Simulation summary

KAg2Cl3 in Immm / GAM / E_f: -1.06 eV/atom
MoSiTa in Ima2 / PET-MAD-S 1.6 (machine-learned potential) / E_f: -0.50 eV/atom
MoNiPtTa in Pmmm / DFT-r2SCAN / E_f: -0.33 eV/atom
Al2VZr in P4/mmm / DFT (LDA) / E_f: -0.26 eV/atom
AuN2Te in P-1 / DFT (LDA) / E_f: 0.03 eV/atom
Hf2Se2Te4W in P3m1 / r2SCAN+rVV10 / E_f: -0.76 eV/atom
MgPt2Zn in P4/mmm / DFT-r2SCAN / E_f: -0.79 eV/atom
BaBiCaO6Sb in R3 / MACE-MPA-0+D3(BJ) (machine-learned potential) / E_f: -2.29 eV/atom
CuIn2 in R-3m / DFT-PBEsol / E_f: 0.16 eV/atom
La2NSeF in C2/m / BLYP (remark: doubtful: it includes the strain energy of another functional's geometry) / E_f: -2.52 eV/atom
Al4Co in R-3m / PET-OMat-S (machine-learned potential) / E_f: -0.12 eV/atom [experiment: Al4Co (γ): formation enthalpy -161 kJ/mol]
Sc2InAlN4 in P4mm / DFT (LDA) (remark: doubtful: it includes the strain energy of another functional's geometry) / E_f: -1.47 eV/atom
Ag2BePbSe4 in I-4 / DFT-HSE06 / E_f: -0.38 eV/atom
BaCuGaPd in R3m / r2SCAN+SOC / E_f: -0.48 eV/atom
Cs2S2Se in Cmc21 / DFT-HSE06 / E_f: -0.90 eV/atom
NbVB2 in Amm2 / vdW-DF3-opt1 / E_f: -0.79 eV/atom
CoHf2 in I4/mcm / BEEF-vdW / E_f: -0.28 eV/atom
Cl4MoOTl in C2 / r2SCAN+rVV10 / E_f: -1.43 eV/atom
BiLi2Mg2Sb in P4mm / DFT-PBEsol / E_f: -0.44 eV/atom
Hf2Ru3Sn in P-3m1 / PET-OMat-S (machine-learned potential) / E_f: -0.67 eV/atom
InLu2O6Sn3 in C2/m / MACE-MPA-0 (machine-learned potential) / E_f: -2.20 eV/atom
Ta2NbPt3Al6 in Cmmm / PET-OMat-S (machine-learned potential) / E_f: -0.61 eV/atom
GaYZn2 in Amm2 / r2SCAN+SOC / E_f: -0.50 eV/atom
AgAlCaMgS4 in I-4 / DFT (LDA) (remark: doubtful: it includes the strain energy of another functional's geometry) / E_f: -1.28 eV/atom
AsIr2O8P in Imm2 / DFT-r2SCAN / E_f: -1.13 eV/atom
CuPt5Zn2 in I4/mmm / r2SCAN+SOC / E_f: -0.36 eV/atom
BCl2KS3Zn2 in R32 / DFT (LDA) / E_f: -1.04 eV/atom
O9Sn2Sr3Ti in P-3m1 / DFT-HSE06 / E_f: -2.59 eV/atom
LiNbO3-type MgO3Ti / rSCAN / E_f: -3.27 eV/atom [experiment: MgO3Ti (R-3): formation enthalpy -1570 kJ/mol (298 K, Kubaschewski's thermochemical tables)]
AlIn2P3 in Cm / optPBE-vdW / E_f: -0.06 eV/atom
IrPtRh2 in I4/mmm / OFR2 (remark: doubtful: it includes the strain energy of another functional's geometry) / E_f: -0.02 eV/atom
Ga2Ni2Si in P-3m1 / RPA@r2SCAN / E_f: -0.37 eV/atom